Computed values

1. CsCl-type ZrRu: PBEsol atomic volume 16.9 Å3/atom [measured: volume = 17.21 Å³/atom (diffraction)]
2. Ge5 Sn1 in I-4m2: r2SCAN (remark: doubtful) density of electronic states g(E) within roughly 0.2 eV on either side of the Fermi level 0.015 states/eV per atom
3. zinc blende boron phosphide in F-43m: PET-OMAD-S (machine-learned potential) (remark: without LO-TO splitting) ω_max(Γ) 792 cm-1 [measured: highest zone-centre phonon = 794 cm⁻¹ (zinc blende, 300 K, Raman scattering)]
4. Ag2 Li1 Si1 in Fm-3m: PET-OMAD-S (machine-learned potential) incompressibility 88 GPa
5. diamond cubic tin: PET-OMAD-S (machine-learned potential) atomic volume 34.8 Å3/atom [measured: volume = 34.19 Å³/atom (diffraction)]
6. zinc-blende CdTe in F-43m: GW (G0W0@PBEsol) calculated E_g^dir 1.336 eV [measured: band gap = 1.56 eV (bulk)]
7. Ag1 Fe3 in Pm-3m: PBEsol atomic volume 12.6 Å3/atom
8. C1 Si1 W2 in P-6m2: PET-OMAD-S (machine-learned potential) incompressibility 281 GPa
9. TiCu2Al in P4mm: PBEsol formation enthalpy -0.21 eV per atom
10. Al1 P1 Pt5 in P4/mmm: PET-OMAD-S (machine-learned potential) c44 70.33 GPa, Poisson's ratio (Hill) 0.348, longitudinal sound velocity v_l (polycrystalline) 4.487 km s⁻¹, polycrystalline transverse sound velocity 2.167 km s⁻¹, Debye temperature (elastic) 295.7 K
11. CaF2-type cobalt disilicide: PBEsol density of electronic states g(E) within roughly 0.2 eV on either side of the Fermi level 0.339 states/eV per atom, avg. Fermi velocity v_F 7.552 10⁵ m/s, polarization-averaged intraband plasma energy 6.495 eV, directionally averaged resistivity–mean free path product 9.138 10⁻¹⁶ Ω m² [measured: plasma energy = 5.8 eV (optical)]
12. HfPtSi in F-43m: rSCAN formation enthalpy -1.11 eV per atom